Simulation summary

[HSEsol] NaLi3S2 (P-4m2): theoretical smallest direct gap = 4.338 eV
[HSE06] IrTaGe (F-43m), biaxially strained by -1% in the (110) plane: theoretical smallest direct gap = 2.423 eV
[PBEsol] AlGeO3 (P-31m): theoretical smallest direct gap = 3.281 eV
[M08-SO] HgO (P3221): theoretical smallest direct gap = 5.533 eV
[DD-RSH-CAM] orthorhombic perovskite lanthanum gallate, sheared by +1.5% between the [001] and [010] axes: theoretical smallest direct gap = 6.848 eV [observed: unstrained LaGaO3 (Pnma): band gap 4.4 eV]
[HSE06] HgAl4As4Se (R3m): theoretical smallest direct gap = 1.919 eV
[SCAN0] ordered Mg0.8Zn0.2S0.6Se0.4 (R3m), biaxially strained by +1% in the (0001) plane: theoretical smallest direct gap = 4.238 eV
[HSE06] AlBP2 (Pmn21): theoretical smallest direct gap = 1.396 eV
[LDA] CaInSnH (P3m1) (remark: doubtful: the gap is so narrow that the bands may be crossed or inverted): theoretical smallest direct gap = 0.697 eV
[HLE16] BeRbAs (P-6m2): theoretical smallest direct gap = 2.289 eV
[PBEsol] ordered K1.5Rb0.5CuSb (Pm): theoretical smallest direct gap = 1.141 eV
[LDA] HfSnO3 (P21/m): theoretical smallest direct gap = 2.168 eV
[PBEsol] SnSrSe2 (R-3m): theoretical smallest direct gap = 0.949 eV
[r²SCAN] ordered K0.5Na0.5TaO3 (Fm-3m), biaxially strained by -1.5% in the (001) plane: theoretical smallest direct gap = 2.716 eV
[evGW@r2SCAN] GaAsSiTe (P3m1), constrained to the GaAsSiSe lattice: theoretical smallest direct gap = 1.904 eV
[LDA] ordered Cs2Se0.5Te0.5 (P4/mmm): theoretical smallest direct gap = 1.839 eV
[HSE06] CsNaTe (F-43m): theoretical smallest direct gap = 2.618 eV
[HSE06] ordered Rb0.5Na0.5MgSb (P4mm), constrained to the RbNaMg2As2 lattice: theoretical smallest direct gap = 1.752 eV
[rVV10] Sc3SbSe2Te4 (R3m): theoretical smallest direct gap = 0.650 eV
[PBEsol+D3(BJ)+SOC] ordered Rb0.5K0.5SbS2 (C2): theoretical smallest direct gap = 1.627 eV
[SG4] GaZn2AgTe4 (I-42m): theoretical smallest direct gap = 0.790 eV
[HSE06] Zn5Cd2STe6 (R3m): theoretical smallest direct gap = 1.134 eV
[PBEsol+D3] Zn2MgS2Te (Imm2), -2.4% strain along the [100] axis, no transverse cell relaxation: theoretical smallest direct gap = 1.278 eV
[HSE06] ordered In0.5Ga0.5N (R-3m), pressure: 6 GPa: theoretical smallest direct gap = 2.011 eV [observed: In0.5Ga0.5N (alloy, wurtzite, P63mc): band gap 1.75 eV (film, 295 K, optical absorption)]
[GW (G0W0 from HSE06)] AuCs5O2Se (P4/mmm): theoretical smallest direct gap = 2.489 eV
[rev-vdW-DF2] SrLi2GeS2Se2 (C2), +2% biaxial strain in the (001) plane: theoretical smallest direct gap = 1.610 eV
[mTASK] Bi2SrO4 (R-3m), +4.5% strain along the [11-20] axis, no transverse cell relaxation: theoretical smallest direct gap = 4.015 eV
[HSE06] Li7TaO6 (R3), +2.4% uniaxial strain along [0001]: theoretical smallest direct gap = 6.299 eV
[r2SCAN+D3(BJ)] AlInSe3 (C2/m): theoretical smallest direct gap = 1.323 eV
[LDA] NbScSr2O6 (Fm-3m): theoretical smallest direct gap = 2.760 eV
[PBEsol+D3] ordered Mg0.375Cd0.125Zn0.5Te (P3m1): theoretical smallest direct gap = 1.120 eV
[HSE06] Sc2S2Se (Immm), +2% uniaxial strain along [001], other dimensions held: theoretical smallest direct gap = 2.663 eV